crystal & space group & system & method & remark & volume per atom [A^3/atom] & observed \\
\hline
Nb$_{2}$WRe$_{5}$ & Imm2 & - & DFT-PBEsol & - & 15.4 & - \\
UGe2 & Cmmm & +3% biaxial strain in the (100) plane & DFT-PBEsol & - & 19.8 & - \\
AsCl$_{5}$ & C2/m & at 1.5 GPa & rev-vdW-DF2 & - & 24.2 & - \\
α-N & Pa$\bar{3}$ & at 8 GPa & r2SCAN+D3(BJ) & - & 12.9 & - \\
AuGe$_{4}$GaSb$_{4}$ & P2 & at 3 GPa & DFT-PBEsol & - & 21.6 & - \\
C$_{3}$H$_{6}$CrN$_{2}$O$_{6}$ & P2$_{1}$/m & -0.75% biaxial strain in the (001) plane & r2SCAN+rVV10 & - & 9.8 & - \\
Ba$_{2}$H$_{3}$Br & P$\bar{3}$m1 & - & DFT-PBEsol & - & 20.9 & volume 21.56 Å³/atom (diffraction) \\
SrRh$_{2}$Se$_{6}$ & P$\bar{3}$1m & - & WC & - & 23.7 & - \\
Y$_{2}$MnZrS$_{6}$ & R3 & -0.8% biaxial strain in the (10-10) plane & DFT (r2SCAN) & - & 22.8 & - \\
In$_{2}$Al$_{5}$As$_{4}$Sb$_{3}$ & R3m & - & PET-OMat-S (machine-learned potential) & - & 27.9 & - \\
1T-PdSe$_{2}$ & - & +1% uniaxial strain along [1-100] & DFT (r2SCAN) & - & 20.5 & unstrained PdSe2 (Pbca): volume 21.20 Å³/atom (diffraction) \\
V$_{5}$S$_{8}$ & C2/m & +1.5% biaxial strain in the (100) plane & MACE-MPA-0 (machine-learned potential) & - & 16.8 & - \\
TaNiPt & C2/m & - & CHGNet 0.3.0 (machine-learned potential) & - & 14.8 & - \\
Ga$_{4}$As$_{3}$Bi & Amm2 & Imm2 order & DFT (r2SCAN) & - & 24.9 & - \\
Fe3Cu4 & R3 & - & EAM (force field) & - & 11.9 & - \\
Ni$_{3}$GeTe$_{2}$ & P6$_{3}$/mmc & - & BEEF-vdW & - & 19.3 & - \\
Hf5Al2C3 & R-3m & - & MACE-MPA-0 (machine-learned potential) & - & 15.8 & - \\
stannite Cu2HgSnSe4 & I-42m & +1.2% biaxial strain in the (001) plane & PET-OMAD-S (machine-learned potential) & - & 24.3 & unstrained Cu2HgSnSe4 (I-42m): volume 24.25 Å³/atom (diffraction) \\
PdAgZnAl & P$\bar{4}$3m & - & MACE-MPA-0 (machine-learned potential) & - & 15.3 & - \\
V8Ru3Pd & P4/mmm & - & DFT (r2SCAN) & doubtful & 13.5 & - \\
YRu2GeC & Cmcm & - & PET-OMat-S (machine-learned potential) & - & 15.8 & - \\
TiOsFeAl & F$\bar{4}$3m & +1.2% biaxial strain in the (001) plane & DFT (r2SCAN) & - & 13.5 & - \\
MgTiRh$_{4}$Zn$_{2}$ & P4/mmm & - & DFT (LDA) & - & 13.4 & - \\
Na$_{2}$SiMoN$_{4}$ & I$\bar{4}$ & - & r2SCAN-L & - & 13.4 & - \\
V$_{3}$PtN & Pm$\bar{3}$m & - & BEEF-vdW & - & 12.2 & - \\
BaSrIrMg & R3m & +1.2% biaxial strain in the (0001) plane & MACE-MPA-0 (machine-learned potential) & - & 37.3 & - \\
NbPt4Se8Te2 & P3m1 & - & HSE06+D3(BJ) & doubtful: it relaxed to a cell whose proportions differ from the given one's by over 8% & 20.4 & - \\
C$_{3}$H$_{5}$F$_{5}$NNb & Pna2$_{1}$ & - & rVV10 & - & 12.8 & - \\
CoNi & Pmma & at 5 GPa & DFT (r2SCAN) & - & 10.4 & - \\
BaBi$_{2}$ & P2$_{1}$/m & - & BLYP & - & 42.5 & - \\
Mn$_{5}$Rh & Cmmm & - & DFT-PBEsol & - & 11.4 & - \\
Mn5Ga2Sn & I-4m2 & - & PET-OMat-S (machine-learned potential) & not the ground state & 13.8 & - \\